Calculations on WS3 in P-421m with GLLB-SC yield a theoretical lowest direct bandgap of 1.794 eV.

With DFT-PBEsol, we obtain for AlScO₃ in R3c (-3.6% uniaxial strain along [0001]) (remark: without LO-TO splitting) a highest-frequency Γ mode without LO–TO splitting of 726 cm⁻¹.

Calculations on cubic perovskite CsCaF3 in Pm-3m (-2% biaxial strain in the (001) plane) with DFT (LDA) yield an E(ε) − E(0) of 6.888 meV atom⁻¹ and an avg. in-plane stress (+ = tension) of -3.328 GPa.

With DFT (LDA), we obtain for rutile GeO₂ (at 16 GPa) an a-axis length of 4.286 Å, a lattice parameter c of 2.841 Å, a ρ_calc of 6.659 g/cm^3, an average nearest-neighbour interatomic distance of 1.844 Å, a shortest bond length from O to its first coordination sphere of 1.844 Å and a d_max from O to its first coordination shell of 1.851 Å. In experiments on GeO2 (rutile, P42/mnm) at ambient pressure, a = 4.39, c = 2.86 Å and the density is 6.28 g/cm³ (298 K).

Calculations on Mn3PtAu2Sb3 in P3m1 with PET-OMat-S (machine-learned potential) yield a lowest optical phonon frequency at Γ (imaginary shown as negative) of 24.84 cm⁻¹.

With GFN1-xTB (tight binding), we obtain for AlGa₅As₆ in P3m1 (+1.6% uniaxial strain along [1-100]) a cell volume per atom of 23.9 Å³ per atom.

With DFT (LDA), we obtain for B1 YSe a K_0 of 96 GPa. Experimentally, it has a bulk modulus of 82 GPa.

With DFT-PBE, we obtain for VTaS₅ in I4mm a cell volume per atom of 32.0 Å³ per atom.

With DFT-PBE, we obtain for wurtzite Si₀.₅Ge₀.₅ in P6₃mc a shear modulus (VRH average) of 55.04 GPa, a Young's modulus (Voigt–Reuss–Hill average) of 132.6 GPa and a relative energy E_rel (reference: P3m1 structure) of 18.86 meV atom⁻¹.

Calculations on Ti₁₂BCSi₄ in P6̄2m with DFT-PBE yield a theoretical energy band gap of 0.00 eV.

With DFT-PBEsol, we obtain for SnWO5 in Pm (-1% biaxial strain in the (001) plane) (remark: doubtful) a directionally averaged hole effective mass (harmonic mean) of 2.086 m₀.

Calculations on Pb3Hf2TiO9 in Pm with TPSS yield a theoretical energy band gap of 2.42 eV.

Calculations on Ga₂InScO₆ in R3 with HSEsol yield a theoretical energy band gap of 4.47 eV.

With GFN1-xTB (tight binding), we obtain for Ni₂CoIrSi₄ in Pm (+3% biaxial strain in the (001) plane) (remark: doubtful: it relaxed to a cell whose proportions differ from the given one's by over 8%) a cell volume per atom of 14.2 Å³ per atom.

With DFT-PBE, we obtain for an isolated sheet of VTe₂ (remark: doubtful) an electronic density of states near the Fermi level (within about 0.2 eV) of 0.600 states/eV per atom and a spin polarisation of the electronic states near the Fermi level of 2.02 %.

Calculations on bcc Fe with BLYP yield a total magnetic moment per atom of 2.21 Bohr magnetons per atom. In the lab, it shows a saturation moment per atom of 2.2 μB (bcc).

With PET-OMat-S (machine-learned potential), we obtain for Al₃Ga₂InN₆ in Cm an E_form of -0.85 eV per atom.

With PET-OMat-S (machine-learned potential), we obtain for Al₂CuCo₂ in R3m a cell volume per atom of 12.8 Å³ per atom.

Calculations on Mg6CdZnO8 in P4/mmm (+0.75% biaxial strain in the (001) plane) with DFT-PBE yield an E(ε) − E(0) of 0.840 meV atom⁻¹ and an avg. in-plane stress (+ = tension) of 1.873 GPa.

Calculations on ZrSrO₃ in Amm2 with SevenNet-l3i5+D3(BJ) (machine-learned potential) yield an E_form of -3.27 eV per atom. In experiments on ZrSrO3 (Pnma), the formation enthalpy is -1767.3 kJ/mol (298 K).

Calculations on cubic double perovskite GaSr₂SbO₆ (-1% biaxial strain in the (110) plane) with RPBE (remark: doubtful: the gap is so narrow that the bands may be inverted) yield an average electron effective mass of 0.13 m₀.

With DFT-PBEsol, we obtain for Na₂SiO₃ in Cmc2₁ (+2% biaxial strain in the (010) plane) an a-axis length of 10.76 Å, a b of 5.998 Å, a lattice parameter c of 4.916 Å, a ρ_calc of 2.556 g/cm^3, an average nearest-neighbour interatomic distance of 1.855 Å and a shortest bond length from O to its first coordination sphere of 1.615 Å. Measurements on Na2SiO3 (Cmc21) find a = 10.43, b = 6.02, c = 4.81 Å (diffraction, on the paper's own axes). Measurements on unstrained Na2SiO3 (orthorhombic, Cmc21) find a density of 2.61 g/cm³ (293 K).

Calculations on ScInAl2As4 in P3m1 (+1.5% biaxial strain in the (0001) plane, other dimensions held) with DFT (LDA) yield a theoretical energy band gap of 0.64 eV.

Calculations on ordered In₀.₅Ga₀.₅Se in R3m with rev-vdW-DF2 (remark: doubtful: the gap is so narrow that the bands may be inverted) yield a directionally averaged hole effective mass (harmonic mean) of 0.080 m₀.